Calculated properties

formula & space group & system & functional & result & experiment \\
\hline
cubic potassium metatantalate & - & +2% biaxial strain in the (001) plane, other dimensions held & r2SCAN & E$_{strained}$ − E$_{unstrained}$ 15.55 meV per atom; average in-plane stress (tensile positive) 9.656 GPa & - \\
rock-salt titanium(III) nitride & Fm-3m, no. 225 & - & r2SCAN & incompressibility 296 GPa & bulk modulus = 282 GPa (powder, radial X-ray diffraction in a diamond-anvil cell at 54.7 degrees) \\